cubic Co₄MgS₈Zn [F4̄3m, cubic], point defect V_{S}× (next to 3 Co and 1 Mg), 28 atoms per supercell, pure elements as reference
functional: PBEsol
defect formation energy: 2.1 eV

hexagonal InMgN₂Ti₄ [P6̄m2, hexagonal]
functional: PBEsol
electronic density of states near the Fermi level (within about 0.2 eV): 0.564 states/eV per atom
Voigt–Reuss–Hill shear modulus: 85.30 GPa
E_Hill: 209.2 GPa
elastic stiffness coefficient c11: 251.3 GPa
elastic stiffness coefficient c12: 66.29 GPa
elastic stiffness coefficient c13: 69.45 GPa

monoclinic HfSnTaW [Pm, monoclinic]
functional: rVV10
electronic density of states near the Fermi level (within about 0.4 eV): 0.596 states/eV per atom

cubic CrF₆NaRb₂ [Fm3̄m, cubic]
functional: HSE06
lattice parameter along the a axis: 8.477 Å
ρ_calc: 3.924 g/cc
mean nearest-neighbour distance: 2.175 Å
minimum interatomic distance: 1.918 Å
measured: a = 8.418 Å (diffraction)

Hf4S7Se, neutral Hf vacancy (site 2 of 4) in a sheet, 36-atom cell
functional: PBEsol
remark: doubtful: the moment doesn't fit the electron count, so bands are partly filled on this k-mesh
net magnetic moment of the simulation cell (spin only): 1 μ_B
max. atomic spin moment ms: 0.392 μ_B

Hf2Ni2Ga [P4/mbm], (100) surface, 10.3 Å film
functional: r2SCAN
electronic density of states near the Fermi level (within about 0.2 eV): 0.777 states/eV per atom

tetragonal B₂CCo₂Tm(100) slab [I4/mmm, tetragonal], 3.5 Å thin film
functional: PBEsol
calculated band-gap energy: 0.0 eV

monoclinic H₂O₃V [C2/c, monoclinic]
functional: r2SCAN+D3(BJ)
lattice parameter along the a axis: 10.45 Å
unit-cell parameter b: 3.862 Å
length of lattice vector c: 5.990 Å
lattice parameter β (conventional cell): 124.0 °